Computed values

With r2SCAN, we obtain for GeSnO₄ (space group F-43m) a calculated band gap of 2.8 eV. With PBEsol, we obtain for CdZn₂O₃ (space group I-4m2) (+0.75% isotropic strain within the (001) plane) (remark: doubtful: the gap is so narrow that the bands may be crossed or inverted) a calculated band gap of 0.1 eV. Calculations on wurtzite SiC (hexagonal wurtzite as starting point) with r2SCAN+D4 yield a calculated band gap of 2.6 eV. Experimentally, it has a band gap of 3.33 eV (optical). Calculations on ZnTe with PBE+U yield a calculated band gap of 1.4 eV. When it is measured, the band gap is 2.26 eV. With GW (G0W0 from PBE), we obtain for cubic CsPbBr₃ (+0.75% isotropic strain within the (001) plane) a calculated band gap of 2.2 eV. Calculations on AuNaTe4 (space group P2/c) with r2SCAN yield a calculated band gap of 0.4 eV. Calculations on Bi₃InS₃Se₃ (space group R3m) (-2% isotropic strain within the (001) plane) with LDA yield a calculated band gap of 0.6 eV. Calculations on rutile MgF₂ (space group P4₂/mnm) (-1% isotropic strain within the (001) plane) with HSE06@PBE yield a calculated band gap of 9.4 eV. In the lab, unstrained MgF2 (P42/mnm) shows an optical gap of 11.8 eV (single crystal).